{"compound": "AlIn₃P₃Sb", "space_group": "Amm2", "system": "on the lattice of Ga3AlP3Sb", "method": "PBE", "incompressibility [GPa]": 112}
{"compound": "HLuO₂", "space_group": "Pa3̄", "method": "PBEsol", "incompressibility [GPa]": 164}
{"compound": "Cd2HgSSe2", "space_group": "I-4m2", "method": "Stillinger-Weber (force field)", "incompressibility [GPa]": 55}
{"compound": "AlIn₂N₃", "space_group": "Immm", "system": "on the lattice of Sc2AlN3", "method": "r2SCAN", "incompressibility [GPa]": 287}
{"compound": "Ti₂Hf₂Si₃Ge", "space_group": "Pm", "method": "PET-MAD-S 1.6 (machine-learned potential)", "incompressibility [GPa]": 135}
{"compound": "VTi₄CN₄", "space_group": "R3m", "method": "GFN1-xTB (tight binding)", "incompressibility [GPa]": 228}
{"compound": "GaCo₂Mn", "space_group": "Fm3̄m", "system": "on the lattice of MnCo2Sb", "method": "PBEsol", "incompressibility [GPa]": 89}
{"compound": "SnPb₂Se₂Te", "space_group": "Immm", "method": "MACE-MPA-0 (machine-learned potential)", "incompressibility [GPa]": 41}
{"compound": "chalcopyrite AgGaS2", "space_group": "I-42d", "method": "MACE-MPA-0 (machine-learned potential)", "incompressibility [GPa]": 57, "measured": "bulk modulus = 72.2 GPa (average of published measurements)"}
{"compound": "ZrHfCN", "space_group": "P3m1", "method": "optB88-vdW", "incompressibility [GPa]": 242}
{"compound": "NbAg₃Se₄", "space_group": "P4̄3m", "method": "PBE", "incompressibility [GPa]": 21}
{"compound": "ordered InP₀.₈₇₅As₀.₁₂₅", "space_group": "R3", "method": "GFN1-xTB (tight binding)", "incompressibility [GPa]": 67}
{"compound": "RuCoAl2", "space_group": "P4/mmm", "method": "PET-OMat-S (machine-learned potential)", "incompressibility [GPa]": 180}
{"compound": "fcc Ni", "method": "PBEsol", "incompressibility [GPa]": 228, "measured": "bulk modulus = 180 GPa (fcc)"}
{"compound": "Ga₂Pd₃Sb₂", "space_group": "C2/m", "method": "PET-OMat-S (machine-learned potential)", "incompressibility [GPa]": 91}
{"compound": "Al₃BSb₂As₂", "space_group": "Pmm2", "method": "LDA", "incompressibility [GPa]": 73}